Simulation summary

When molybdenum diphosphide (P6/mmm, No. 191) is calculated with DFT (PBEsol), the atomic volume is 14 Å³/atom. Experiment gives unstrained B (β-rhombohedral, R-3m) a hole mass of 1.8 m_e. We ran DFT (PBEsol) on α-boron (R-3m, No. 166) (biaxial ε<sub>∥</sub> = -1.6%, (10-10) plane) and found that its hole effective mass (harmonic mean over directions) is 0.275 mₑ, its strain energy is 6.832 meV atom⁻¹ and its average in-plane normal stress (+ tensile, − compressive) is -9.689 GPa. We ran DFT-LDA on zinc-blende SiGe (biaxial ε<sub>∥</sub> = -1%, (001) plane) and found that its electron band mass is 0.25 mₑ. When PtCu (P-6m2) is calculated with DFT (PBEsol), the calculated band gap is 0.0 eV. In the lab, CaCO3 (R-3c) shows a volume of 12.14 Å³/atom (diffraction). When calcite calcium carbonate (R-3c, No. 167) is calculated with r2SCAN meta-GGA, the atomic volume is 12 Å³/atom. We ran r2SCAN meta-GGA on rock-salt LuS (Fm-3m) (+0.75% biaxial strain in the (001) plane) and found that its room-temperature resistivity is 31 μΩ-cm. When Ba<sub>2</sub>SeS (P4/mmm, No. 123) is calculated with PBE+D3(BJ) (remark: doubtful: it includes the strain energy of another functional's geometry), the alloy formation enthalpy from the Fm-3m parent compounds BaS and BaSe is 13.05 meV atom⁻¹. We ran MS2 on ZnMgO<sub>2</sub> (P4/mmm, No. 123) (biaxial ε<sub>∥</sub> = +1.2%, (001) plane) and found that its electron band mass is 0.23 mₑ. We ran MACE-MPA-0 (machine-learned potential) on antimony monoiodide (P6<sub>3</sub>/mmc, No. 194) and found that its atomic volume is 32 Å³/atom. When MoTiTaP<sub>3</sub> (P3m1, No. 156) is calculated with PET-OMat-S (machine-learned potential), the C<sub>44</sub> is 161.2 GPa, the Poisson's ratio (Voigt–Reuss–Hill average) is 0.240, the polycrystalline longitudinal elastic wave velocity v<sub>l</sub> is 6.480 km s⁻¹, the transverse sound velocity v<sub>t</sub> of the polycrystalline aggregate is 3.792 km s⁻¹ and the Debye temperature from elastic constants is 505.1 K. When Zn<sub>2</sub>SeS (P-4m2, No. 115) is calculated with Stillinger-Weber (force field), the atomic volume is 21 Å³/atom. We ran PET-OMat-S (machine-learned potential) on hexagonal GaInO<sub>3</sub> (P6<sub>3</sub>/mmc, No. 194) (+1.6% axial strain along [0001] at fixed cross-section) (remark: without LO-TO splitting) and found that its highest optical phonon frequency at Γ is 600 cm^-1.